Computed values

According to GGA-PBEsol, BiBa6B3S12 (space group #14) has a lattice constant b of 20.929 Å, a length of lattice vector c of 8.261 Å and a beta of 101.47 degrees.
According to r²SCAN, Mo4Y2O15 (space group #14) has a lattice constant b of 9.606 Å, a length of lattice vector c of 10.592 Å and a beta of 105.28 degrees. Experiment gives it a = 6.811, b = 9.583, c = 10.512 Å (monoclinic, single crystal, 293 K, single-crystal X-ray diffraction, on the paper's own axes).
At the r²SCAN level, KGaSnSe4 (space group I222) shows a lattice constant b of 8.315 Å and a length of lattice vector c of 8.296 Å.
According to r²SCAN, Al2SrO4 (space group #4) has a lattice constant b of 8.809 Å, a length of lattice vector c of 8.447 Å and a beta of 93.52 degrees. In experiments on it, a = 8.444, b = 8.822, c = 5.16 Å (298 K, powder diffraction, on the paper's own axes).
According to GGA-PBE, Tl4Nb2S11 (space group P-1) has a lattice constant b of 9.201 Å, a length of lattice vector c of 13.489 Å, a unit cell angle ∠(b, c) of 72.20 degrees, a beta of 89.18 degrees and a lattice angle γ of 84.95 degrees.
At the r²SCAN level, marcasite FeTe2 shows a lattice constant b of 6.244 Å and a length of lattice vector c of 3.879 Å. Measurements on it find a = 5.29, b = 6.27, c = 3.86 Å (on the paper's own axes).
According to GGA-PBE, CrOCl (space group #59) has a lattice constant b of 3.888 Å and a length of lattice vector c of 8.830 Å. When it is measured, b = 3.864 Å (on the paper's own axes).